## LiNbO3-type magnesium titanium trioxide, under uniaxial strain of +0.75% in the [1-100] direction
HSE06 results
calculated energy gap: 5.2 eV
observed: unstrained MgTiO3 (R-3): band gap = 3.7 eV (298 K)

## Re3Ge (space group #139)
r²SCAN-L results
calculated energy gap: 0.0 eV

## Mg2Zn3S2Te3 (space group #160), under uniaxial strain of -1% in the [1-100] direction
HSE06 results
calculated energy gap: 1.6 eV

## rhombohedral BiAlO3 (space group R3c), +1% biaxial strain in the (10-10) plane
GW (G0W0@HSE06) results
remark: doubtful: the step to a band edge, which was taken from another method's bands, may not hold here
calculated energy gap: 4.4 eV

## A-type Y2O3 (space group P-3m1), -2% uniaxial strain along [11-20]
GLLB-SC results
calculated energy gap: 7.6 eV
observed: unstrained Y2O3 (Ia-3): band gap = 5.5 eV

## BaSc2Te4O12 (space group P-1), -3.6% uniaxial strain along [100], other dimensions held
sX-LDA results
calculated energy gap: 4.4 eV

## germanium(II) selenide (GeSe) (space group #194), (10-10) in-plane biaxial strain of -2.4%
r2SCAN results
calculated energy gap: 0.0 eV
observed: unstrained GeSe (Pnma): band gap = 1.0 eV (single crystal, optical absorption)

## zinc telluride (ZnTe) (space group #181), under biaxial strain of -3.6% in the (11-20) plane, other dimensions fixed
HSE06 results
calculated energy gap: 1.5 eV
observed: unstrained ZnTe (cubic, F-43m): band gap = 2.28 eV (300 K, direct)

## HfSeHBr (space group #160)
HSE06+D3(BJ) results
calculated energy gap: 2.7 eV

## Y2Cr2C3 (space group #12), (001) in-plane biaxial strain of -2%
HSE06 results
calculated energy gap: 0.0 eV

## Sn3Pb (space group I-42d)
GAM results
calculated energy gap: 0.0 eV

## C5H13N3O3 (space group #2), (001) in-plane biaxial strain of -2%
rVV10 results
calculated energy gap: 3.5 eV

## Ga4Al4As6BiSb (space group #6)
HSE06 results
calculated energy gap: 0.3 eV

## Ag5Cu3 (space group #10), (001) in-plane biaxial strain of +0.8%
HISS results
calculated energy gap: 0.0 eV

## Au3VTe4 (space group #111)
HSEsol results
calculated energy gap: 0.0 eV

## InSe, sheet
PBE0@PBE results
calculated energy gap: 2.9 eV